Computed values

orthorhombic LaOS (Cmce) | DFT-HSE06 | calculated bandgap 2.5 eV; vs lab value: optical gap 2.56 eV (the onset of absorption within the sulphur pairs, at an unstated temperature, by diffuse reflectance, on a powder)
orthorhombic Ac3N2 (Fddd) | r2SCAN+D4 | calculated bandgap 0.0 eV
MgZn2O3 (Immm) | DFT-HSE06 | calculated bandgap 3.5 eV; vs lab value: MgZn2O3 (alloy, P63mc): band gap 3.99 eV (film, optical transmission)
monoclinic SnCaGeO5 (C2/c) | DFT-r2SCAN | calculated bandgap 3.4 eV
cubic CrCo16Ge7O32 (P-43m) | DFT-HSE06 | calculated bandgap 3.2 eV
monoclinic Nb4Li2O11 (Cc), spin polarization neglected | r2SCANh | calculated bandgap 4.2 eV
monoclinic TlAs (C2/m) | DFT-HSE06 | calculated bandgap 0.0 eV
orthorhombic Ga8Ag3Ca3 (Immm) | DFT-r2SCAN | calculated bandgap 0.0 eV
Cd2Si2As3P (C2) | DD-RSH-CAM with spin-orbit coupling | calculated bandgap 1.7 eV
Mg2CdO3 (P-3m1) | DFT-r2SCAN | calculated bandgap 2.7 eV
monoclinic ordered ZnIn0.0625Al0.9375ON (Cm), spin polarization neglected | r2SCANh | calculated bandgap 3.1 eV
orthorhombic V2FeSe5 (Cmcm) | r2SCAN+rVV10 | calculated bandgap 0.0 eV